First-principles data

The (11-20) surface of CuInSSe (R3m) (4.0 Å film) was studied in PET-OMAD-S (machine-learned potential), where its surface energy equals 0.29 J/m^2.

Within RPBE, HfTiC2 (R-3m) is found to have a density of states N(E) averaged over approximately E_F ± 0.4 eV of 0.158 states/eV per atom.

Within r²SCANh, Pb2ZrTiO6 (I4mm) (remark: doubtful: it includes the strain energy of another functional's geometry) is found to have a mixing energy relative to PbTiO3 and PbZrO3 in the P4mm structure of 4.715 meV atom⁻¹.

Within ADP (force field), the (111) surface of Ni (Fm-3m) (10.2 Å film) is found to have a surface energy of 2.00 J/m^2. Measurements on Ni (Fm-3m) find a mean surface energy of 1.9 J/m².

rhombohedral silver indium ditelluride(11-20) surface (R3m) (t_film = 4.7 Å) was studied in PBE, where its VBM depth below vacuum equals 5.39 eV.

Within HSEsol, the Ni_Cr defect in rhombohedral lanthanum chromium oxide (on 1 of 6 sublattice sites) is found to have a calculated width of the largest electronic gap close to E_F of 3.135 eV, a calculated HOMO-LUMO gap of 0.156 eV, a net μ_spin per cell of 0.000 μB and a largest on-site spin moment of 2.824 μB. When undoped LaCrO3 (Pnma) is measured, the band gap is 3.21 eV (powder).

TiSi2-type titanium digermanide(100) surface (t_film = 3.7 Å) was studied in LDA, where its WF equals 4.27 eV.

Within PBE+D3(BJ), the neutral W_Mo defect (site 1 of 3) in trigonal WMo3Se6Te2 (P3m1) (pure-element reservoirs, 36-atom supercell) is found to have a defect formation energy of 0.48 eV.

The P_S defect (site 1 of 2) in monoclinic SrLa2S2Se2 (Cc) (P doping level: 25%) was studied in LAK, where its largest on-site spin moment equals 0.270 μB.

orthorhombic cobalt monoboride(100) surface (Pnma) (t_film = 12.7 Å) was studied in PBEsol, where its surface energy equals 3.53 J/m^2.

Within PBE, cubic MoNiSi (F-43m) is found to have a density of states N(E) averaged over approximately E_F ± 0.2 eV of 0.897 states/eV per atom, a Fermi-surface average of v_F of 2.009 10⁵ m/s, a spin polarization around the Fermi energy of 24.91 % and a largest on-site spin moment of 0.882 μB.

hexagonal K2CdZnBi2(11-20) surface (P-6m2) (t_film = 9.6 Å) was studied in PBE+D4, where its E_vac − E_CBM equals 3.18 eV.

The (010) surface of HfZr2N3 (Pmmn) (9.2 Å film) was studied in r2SCAN, where its WF equals 1.98 eV.

orthorhombic HfZr3O8 (Immm) was studied in LDA, where its calculated direct gap E_g,dir equals 3.501 eV.

Within PBEsol, orthorhombic W2Mo3(010) surface (Fmmm) (t_film = 6.7 Å) is found to have a surface energy of 3.39 J/m^2.

Within TPSS, tetragonal BiCuSeO(100) surface (P4/nmm) (t_film = 3.9 Å) (remark: doubtful: it includes the strain energy of another functional's geometry) is found to have a surface energy of 0.42 J/m^2.

hexagonal TiCoSi (P-62m) was studied in PBEsol, where its density of states N(E) averaged over approximately E_F ± 0.4 eV equals 0.704 states/eV per atom.

Within PBEsol, a two-dimensional crystal of InGa5Se4S2 is found to have a ⟨d_NN⟩ of 2.425 Å, a thickness excluding van der Waals radii of 5.108 Å, a cell length a of 3.733 Å, a cell length b of 19.41 Å, an average distance between In and its 4 nearest neighbours of 2.576 Å and an average distance between Ga and its 4 nearest neighbours of 2.446 Å.

A (110)-oriented film of RuFe (thickness ~8 Å, Rh replacing the outermost Ru atoms) was studied in PBE+rVV10L, where its calculated bandgap equals 0.00 eV.

Within PBE, the Ge_Sb defect in rhombohedral Al4PAs2Sb (R3m) (on 1 of 4 sublattice sites) (remark: doubtful: the moment doesn't fit the electron count, so bands are partly filled on this k-mesh) is found to have a net μ_spin per cell of 0.556 μB and a largest on-site spin moment of 0.156 μB.

Within WC, a (110)-oriented film of LiSi2N3 (thickness: approx. 9 Å, indexing: ordered cell, substitution: Na for outermost Li) is found to have an E_vac − E_CBM of 1.17 eV.

Within HSEsol, the (11-20) surface of Al2CO (P-6m2) (6.9 Å film) is found to have a calculated bandgap of 3.27 eV.

Within r2SCAN, B1 lead sulphide is found to have a V/N of 26.7 Å3/atom. Experimentally, PbS (Fm-3m) has a volume of 25.86 Å³/atom (120 K, diffraction).

The neutral C_i defect in rock-salt scandium mononitride (Fm-3m) (periodic cell with 32 atoms) was studied in PBEsol, where its maximum host-atom displacement equals 0.574 Å.

monoclinic Mg5Se2Te3(100) surface (C2/m) (t_film = 18.3 Å) was studied in PBEsol, where its VBM depth below vacuum equals 5.22 eV.

A sheet of NbWTe2S2 was studied in PW91, where its WF equals 4.91 eV.

rhombohedral In2Ga2SbAsBi2 (R3m) was studied in PBE+D3 (remark: doubtful: it includes the strain energy of another functional's geometry), where its mixing energy relative to InGaSbBi and InGaAsBi in the R3m structure equals 5.377 meV atom⁻¹.

A (0001)-oriented film of tellurium (thickness ~12 Å, S replacing the outermost Te atoms) was studied in PBEsol (remark: doubtful), where its WF equals 6.21 eV.

trigonal CdZnTe2(11-20) surface (P3m1) (t_film = 8.8 Å) was studied in r2SCAN, where its E_vac − E_CBM equals 3.41 eV.

Within r2SCAN, orthorhombic MgZn2O3 (Ama2) (remark: doubtful: it includes the strain energy of another functional's geometry) is found to have a mixing energy relative to MgO and ZnO in the Pm-3n structure of -5.184 meV atom⁻¹.

Within PBEsol, FeB-type titanium monosilicide(001) surface (t_film = 10.0 Å) is found to have a density of states N(E) averaged over approximately E_F ± 0.2 eV of 0.875 states/eV per atom.

Within PBEsol, α-tin(II) sulfide(010) surface (Pnma) (t_film = 8.1 Å) (remark: doubtful: it includes the strain energy of another functional's geometry) is found to have a surface energy of 0.44 J/m^2.